Simulation summary

Compound	Symmetry	Theory	Calculated direct band gap [eV]	observed
ZnGa2Se4	Pmm2, #25	r2SCAN	0.79	ZnGa2Se4 (defective stannite, I-42m): band gap 2.44 eV (single crystal, 0 K, temperature-dependent optical absorption)
Tl2Ti2O5	C2/m, #12	HSE06	3.34	-